We ran r2SCAN on rhombohedral ErNbN₂ (R-3m, no. 166) (remark: 4f levels left out) and found that its computed band-gap energy is 0.00 eV.
When orthorhombic Ge₂N₃H (Cmc2₁, no. 36) is calculated with HSE06, the computed band-gap energy is 4.57 eV.
When Ni2InGe (Pbcm) is calculated with r2SCAN, the magnetic moment per atom is 0.00 μ_B/atom.
When cristobalite-like GeSe₂ (I-42d, no. 122) is calculated with HSE06, the computed smallest direct gap is 2.71 eV and the bandgap calculated with spin–orbit coupling (SOC) is 2.30 eV. In the lab, GeSe2 (P21/c) shows a band gap of 2.5 eV (crystalline). In the lab, GeSe2 (amorphous) shows an optical gap of 2.2 eV (optical absorption).
When triclinic CaAg₂₄Mg₇F₄₈ (P-1, no. 2) is calculated with HSE06, the computed band-gap energy is 1.57 eV.
We ran r²SCAN+U on monoclinic LiTi₂O₄ (P2/m, no. 10) and found that its shear modulus G is 55 GPa and its E is 137 GPa.
We ran r2SCAN on Ti4N (C2/m) and found that its shear modulus G is 91 GPa and its E is 228 GPa.
We ran r2SCAN on orthorhombic SrTi₂O₅ (Pmmn, no. 59) and found that its atomic volume is 13.7 Å3/atom. As measured, SrTi2O5 (Cmm2) has a volume of 24.65 Å³/atom (diffraction).
We ran PBEsol on monoclinic Co₂Te₃O₈ (C2/c, no. 15) and found that its shear modulus G is 31 GPa and its E is 79 GPa.
When the (10-10) surface of SrGa12O19 (P63/mmc) is calculated with the study of adsorption in HSE06+D4 (starting from r²SCAN's structures), the HSE06+D4 adsorption energy of fluorine is 0.306 eV.
When tetragonal Cr₄Ni₁₅Ga (P4/mmm, no. 123) is calculated with r2SCAN, the E_f is -0.04 eV atom⁻¹.
When TiV3O9 (Cc) (element: V) is calculated with PBEsol+U+V, the mean Hubbard parameter U from linear-response calculations is 7.11 eV, the average metal–ligand intersite Hubbard V from linear response is 1.85 eV and the d-state share of the valence band edge calculated with PBEsol+U+V is 44 %.
We ran r²SCAN+U on Li4Cr2Ti3V3O16 (P1) and found that its K0 is 132 GPa.
When Mo7TcS16 (Amm2) is calculated with r²SCAN+rVV10, the maximum local magnetic moment is 0.42 μB, the magnetization is 0.00 T and the lowest energy among non-FM spin configurations, referenced to FM is -9 meV per magnetic atom.
We ran HSE06 on β-GaSe and found that its computed smallest direct gap is 1.89 eV. As measured, it has a smallest direct gap of 1.97 eV (powder, diffuse reflectance).
We ran r²SCAN+D4 on NiAs-type ZrTe and found that its density is 7.60 g/cm³ and its DOS at EF is 0.368 per eV per atom.